According to MS1, the (311) surface of Cr (space group Im-3m) (3.8 Å film) (remark: doubtful) has a calculated energy band gap of 0.0 eV. In experiments on bulk Cr (Im-3m), the band gap is 0 eV (a metal, no gap).
At the DFT-HSE06 level, orthorhombic MgHg$_{4}$S$_{4}$Se (space group Imm2) shows a calculated energy band gap of 0.7 eV.
At the r²SCAN+rVV10 level, rhombohedral Cs$_{4}$RbCuSb$_{2}$ (10-10) (space group R-3m) (slab thickness = 9.1 Å) (remark: doubtful: the gap is so narrow that the bands may be crossed or inverted) shows a calculated energy band gap of 0.1 eV.
According to DFT-r2SCAN, monoclinic Ca$_{2}$PbSnO$_{6}$ (space group P2$_{1}$/c) has a calculated energy band gap of 2.0 eV.
According to DFT-r2SCAN, tetragonal Ba$_{2}$Sr$_{2}$P$_{2}$O (space group I4/mmm) has a calculated energy band gap of 0.9 eV.
According to DFT-r2SCAN, tetragonal LaRh$_{2}$P$_{2}$ (100) (space group P4/nmm) (slab thickness = 8.3 Å) has a calculated energy band gap of 0.0 eV.
According to rev-vdW-DF2, tetragonal BaCuAs (100) (space group I4$_{1}$md) (slab thickness = 11.0 Å) has a calculated energy band gap of 0.0 eV.
At the DFT-HSE06 level, orthorhombic Fe$_{3}$PtPd$_{2}$ (110) (space group Pmmm) (slab thickness = 6.5 Å) shows a calculated energy band gap of 0.0 eV.